When Co₂Ta (Fd-3m) (+1% biaxial strain in the (111) plane) is calculated with DFT-PBEsol, the DOS near E_F (about ±0.2 eV) is 1.366 states/eV per atom, the spin polarisation near the Fermi level is -21.53 %, the largest on-site spin moment is 0.431 Bohr magnetons and the elastic strain energy is 3.315 meV atom⁻¹.
We ran DFT-PBEsol on ordered Hf₀.₂₅Zr₀.₇₅S₂ (P-4m2) (at 6 GPa) and found that its dilatation ΔV/V is -5.105 %.
When PdPt₃Si₄ (Pm) is calculated with DFT-PBE, the DOS near E_F (about ±0.2 eV) is 0.230 states/eV per atom.
When B1 CsCl (+2% uniaxial strain along [110], other dimensions held) is calculated with PET-OMAD-S (machine-learned potential), the elastic strain energy is 1.034 meV atom⁻¹ and the σ (uniaxial, tension positive) is 0.397 GPa.
We ran PET-MAD-S 1.6 (machine-learned potential) on GeSi2N4 (Pm) and found that its V/N is 11.0 Å^3/atom.
When ordered Ge₀.₅Si₂.₅N₄ (Pm) (-1.5% biaxial strain in the (001) plane) is calculated with PET-OMat-S (machine-learned potential), the elastic strain energy is 6.747 meV atom⁻¹ and the mean in-plane stress (negative in compression) is -6.689 GPa.
We ran PET-OMat-S (machine-learned potential) on TiTa3Mo4 (Cmm2) (+1% biaxial strain in the (010) plane) and found that its elastic strain energy is 2.743 meV atom⁻¹ and its mean in-plane stress (negative in compression) is 2.522 GPa.
When ZrO2 (monoclinic, P21/c) is measured, the formation enthalpy is -258.5 kcal/mol (298 K). When cubic ZrO₂ (Fm-3m) is calculated with DFT (LDA), the E_form is -3.81 eV/atom.
We ran PET-OMat-S (machine-learned potential) on ZrNbCN (P4/mmm) and found that its min. optical phonon freq. at Γ (imag. as negative) is 193.5 cm-1.
In the lab, Fe0.25Pt0.75 (alloy, Fm-3m) shows a saturation moment per atom of 0.94 μB (4.2 K, magnetization). When L12 FePt3 (Pm-3m) is calculated with DFT-PBE (remark: not the ground state), the magnetic moment is 1.04 Bohr magnetons per atom.
When ordered AlP₀.₅As₀.₂₅Sb₀.₂₅ (Pmm2) is calculated with GFN1-xTB (tight binding) (remark: without LO-TO splitting), the highest Γ-point phonon frequency is 409 cm-1.
When SnCuF₆ (R-3) (+2% uniaxial strain along [0001]) is calculated with PBE+U+D3(BJ), the magnetic moment is 0.12 Bohr magnetons per atom.
When CuFeHf2O6 (R3) is calculated with DFT-PBE, the V/N is 12.0 Å^3/atom.
When Pd₂RhFe (Fm-3m) is calculated with BLYP, the V/N is 15.5 Å^3/atom.
When Co₆GeSi₅ (Pmm2) is calculated with DFT-PBEsol, the V/N is 11.1 Å^3/atom.
When Al3PAs2 (Imm2) is calculated with DFT-PBEsol (remark: without LO-TO splitting), the highest Γ-point phonon frequency is 417 cm-1.
In the lab, ZnS (P63mc) shows a band gap of 3.83 eV (8H). We ran HSE06@PBE on 8H-ZnS (P63mc) (started as P63mc (form 1)) and found that its calculated band-gap energy is 3.18 eV.
We ran r²SCAN+rVV10 on AgLiCl₂ (R-3m) (-2% uniaxial strain along [0001]) and found that its calculated band-gap energy is 3.09 eV.
As measured, SnO2 (P42/mnm) has a volume of 11.92 Å³/atom (diffraction). We ran DFT-PBEsol on SnO₂ (P3₁21) and found that its V/N is 16.5 Å^3/atom.
When ScInN2 (P4/mmm) (+0.75% uniaxial strain along [001]) is calculated with DFT-PBE, the directional harmonic mean hole mass ⟨1/m_h*⟩⁻¹ is 0.534 mₑ, the elastic strain energy is 0.385 meV atom⁻¹ and the σ (uniaxial, tension positive) is 1.495 GPa.
When ordered Ba₀.₅Ca₀.₅Hf₀.₅Zr₀.₅O₃ (Pmmm) (at 9 GPa) is calculated with PBE0@PBE, the calculated lowest direct bandgap is 6.137 eV.
Experimentally, Nb2MgO6 (Pbcn) has a formation enthalpy of -2576 kJ/mol, or -2.966 eV/atom (powder, DSC heat of reaction of MgO with Nb2O5). When Nb₂MgO₆ (P-42₁m) is calculated with DFT-PBEsol, the E_form is -2.82 eV/atom.
We ran MS2 on Ge4SSe2Te (Pm) and found that its directional harmonic mean hole mass ⟨1/m_h*⟩⁻¹ is 0.319 mₑ.
When hcp Cd (P6₃/mmc) (+2.25% uniaxial strain along [11-20]) is calculated with DFT-PBE, the min. optical phonon freq. at Γ (imag. as negative) is 25.74 cm-1.